With DFT-PBE, we obtain for GaSb a speed of sound (longitudinal, polycrystalline) of 3.944 km s⁻¹, a transverse wave speed cT in a polycrystalline solid of 2.308 km s⁻¹ and a Debye temperature from elastic constants of 245.2 K. Experimentally, it has a longitudinal speed of sound of 4.3 km/s, a transverse speed of sound of 2.52 km/s and a Debye temperature of 266 K (zincblende, 300 K).
Calculations on cuprite-type Ag₂O with DFT-PBE yield a speed of sound (longitudinal, polycrystalline) of 3.367 km s⁻¹, a transverse wave speed cT in a polycrystalline solid of 0.596 km s⁻¹ and a Debye temperature from elastic constants of 76.21 K. When it is measured, the Debye temperature is 90 K.
Calculations on Mn3RhN (space group Pm-3m) with PET-OMat-S (machine-learned potential) yield a speed of sound (longitudinal, polycrystalline) of 5.198 km s⁻¹, a transverse wave speed cT in a polycrystalline solid of 2.500 km s⁻¹ and a Debye temperature from elastic constants of 366.4 K.
With EAM (force field), we obtain for cubic CoAl₃ (space group No. 221) a speed of sound (longitudinal, polycrystalline) of 5.539 km s⁻¹, a transverse wave speed cT in a polycrystalline solid of 2.879 km s⁻¹ and a Debye temperature from elastic constants of 394.6 K.
With DFT-PBE, we obtain for trigonal ordered Ga₀.₅Al₀.₅N (space group No. 156) a speed of sound (longitudinal, polycrystalline) of 8.476 km s⁻¹, a transverse wave speed cT in a polycrystalline solid of 4.909 km s⁻¹ and a Debye temperature from elastic constants of 724.9 K.
Calculations on cubic CdZrO₃ (space group No. 221) with DFT-PBEsol yield a speed of sound (longitudinal, polycrystalline) of 6.425 km s⁻¹, a transverse wave speed cT in a polycrystalline solid of 3.188 km s⁻¹ and a Debye temperature from elastic constants of 445.3 K.
With DFT-PBE, we obtain for cubic YN (space group No. 225) (at the lattice parameters of ScN) a speed of sound (longitudinal, polycrystalline) of 9.348 km s⁻¹, a transverse wave speed cT in a polycrystalline solid of 5.036 km s⁻¹ and a Debye temperature from elastic constants of 740.9 K.
With PET-MAD-S 1.6 (machine-learned potential), we obtain for cubic Cs₂CdPbF₆ (space group No. 225) a speed of sound (longitudinal, polycrystalline) of 3.724 km s⁻¹, a transverse wave speed cT in a polycrystalline solid of 1.932 km s⁻¹ and a Debye temperature from elastic constants of 237.2 K.
Calculations on alpha-CsSnBr₃ with PBEsol+D3 yield a speed of sound (longitudinal, polycrystalline) of 3.167 km s⁻¹, a transverse wave speed cT in a polycrystalline solid of 1.709 km s⁻¹ and a Debye temperature from elastic constants of 170.2 K.
Calculations on zinc-blende Si₀.₅Ge₀.₅ (space group No. 216) with PW91 yield a speed of sound (longitudinal, polycrystalline) of 6.243 km s⁻¹, a transverse wave speed cT in a polycrystalline solid of 3.807 km s⁻¹ and a Debye temperature from elastic constants of 445.9 K.
With EAM (force field), we obtain for L12 CoPd₃ a speed of sound (longitudinal, polycrystalline) of 5.051 km s⁻¹, a transverse wave speed cT in a polycrystalline solid of 2.354 km s⁻¹ and a Debye temperature from elastic constants of 327.8 K.
With PET-OMat-S (machine-learned potential), we obtain for GeSiO4 (space group F-43m) a speed of sound (longitudinal, polycrystalline) of 8.739 km s⁻¹, a transverse wave speed cT in a polycrystalline solid of 4.152 km s⁻¹ and a Debye temperature from elastic constants of 519.6 K.
With MACE-MPA-0 (machine-learned potential), we obtain for Cu3Au-type NbIr₃ a speed of sound (longitudinal, polycrystalline) of 5.939 km s⁻¹, a transverse wave speed cT in a polycrystalline solid of 3.327 km s⁻¹ and a Debye temperature from elastic constants of 445.0 K.
Calculations on cubic TiNbCo₄ (space group No. 216) with MACE-MPA-0 (machine-learned potential) yield a speed of sound (longitudinal, polycrystalline) of 5.960 km s⁻¹, a transverse wave speed cT in a polycrystalline solid of 2.854 km s⁻¹ and a Debye temperature from elastic constants of 409.9 K.
With PET-OMat-S (machine-learned potential), we obtain for MnCo2Ge (space group Fm-3m) (on the lattice of MnCo2Si) a speed of sound (longitudinal, polycrystalline) of 6.484 km s⁻¹, a transverse wave speed cT in a polycrystalline solid of 3.299 km s⁻¹ and a Debye temperature from elastic constants of 492.6 K.
Calculations on cubic SrCl₂ with MACE-MPA-0 (machine-learned potential) yield a speed of sound (longitudinal, polycrystalline) of 4.264 km s⁻¹, a transverse wave speed cT in a polycrystalline solid of 2.111 km s⁻¹ and a Debye temperature from elastic constants of 229.8 K. In the lab, it shows a longitudinal speed of sound of 4.152 km/s (fluorite, single crystal, 300 K, isotropic Hill average from single-crystal elastic constants, ultrasonic pulse), a transverse speed of sound of 2.116 km/s (fluorite) and a Debye temperature of 236.7 K (fluorite, single crystal, 298 K, from elastic constants, isotropic Hill average from single-crystal elastic constants, Brillouin scattering).
With SevenNet-0 (machine-learned potential), we obtain for cubic perovskite CsCdBr₃ a speed of sound (longitudinal, polycrystalline) of 2.957 km s⁻¹, a transverse wave speed cT in a polycrystalline solid of 1.512 km s⁻¹ and a Debye temperature from elastic constants of 153.6 K.
Calculations on rock-salt PbSe with PET-OMat-S (machine-learned potential) yield a speed of sound (longitudinal, polycrystalline) of 3.024 km s⁻¹, a transverse wave speed cT in a polycrystalline solid of 1.682 km s⁻¹ and a Debye temperature from elastic constants of 179.4 K. In the lab, it shows a longitudinal speed of sound of 3200 m/s, or 3.2 km/s (300 K, ultrasonic pulse-echo), a transverse speed of sound of 1750 m/s (300 K, ultrasonic pulse-echo) and a Debye temperature of 138 K (200 K, calorimetric).
Calculations on Ca2FeH6 (space group Fm-3m) (on the lattice of Ca2OsH6) with MACE-MPA-0 (machine-learned potential) yield a speed of sound (longitudinal, polycrystalline) of 5.581 km s⁻¹, a transverse wave speed cT in a polycrystalline solid of 3.546 km s⁻¹ and a Debye temperature from elastic constants of 527.8 K.
With PET-MAD-S 1.6+D3(BJ) (machine-learned potential), we obtain for cubic SrTiO₃ (space group No. 221) a speed of sound (longitudinal, polycrystalline) of 8.089 km s⁻¹, a transverse wave speed cT in a polycrystalline solid of 4.786 km s⁻¹ and a Debye temperature from elastic constants of 693.3 K. Measurements on it find a longitudinal speed of sound of 8.03 km/s (perovskite structure, polycrystal), a transverse speed of sound of 4.778 km/s (perovskite, cubic, 298 K, Hill average of single-crystal constants, ultrasonic pulse) and a Debye temperature of 433 K (oxygen-deficient, n-type).
With RPBE, we obtain for hexagonal PtAu (space group No. 187) a speed of sound (longitudinal, polycrystalline) of 3.604 km s⁻¹, a transverse wave speed cT in a polycrystalline solid of 1.635 km s⁻¹ and a Debye temperature from elastic constants of 212.7 K.
Calculations on rock-salt NbN (at the lattice parameters of ZrN) with PET-OMat-S (machine-learned potential) yield a speed of sound (longitudinal, polycrystalline) of 6.272 km s⁻¹, a transverse wave speed cT in a polycrystalline solid of 3.132 km s⁻¹ and a Debye temperature from elastic constants of 455.2 K. As measured, unstrained NbN (Fm-3m) has a Debye temperature of 363 K (calorimetric, heat capacity). As measured, unstrained NbN (hexagonal epsilon-NbN, P63/mmc) has a longitudinal speed of sound of 8.77 km/s (ceramic, 300 K, ultrasonic interferometry) and a transverse speed of sound of 4.91 km/s (ceramic, 300 K, ultrasonic interferometry).
With rigid-ion Morse (force field), we obtain for cubic BaSrZrGeO₆ (space group No. 216) a speed of sound (longitudinal, polycrystalline) of 7.104 km s⁻¹, a transverse wave speed cT in a polycrystalline solid of 3.915 km s⁻¹ and a Debye temperature from elastic constants of 553.2 K.
Calculations on cubic V₃InN₄ (space group No. 221) with DFT (r2SCAN) (remark: not the ground state; doubtful) yield a speed of sound (longitudinal, polycrystalline) of 7.597 km s⁻¹, a transverse wave speed cT in a polycrystalline solid of 4.065 km s⁻¹ and a Debye temperature from elastic constants of 625.4 K.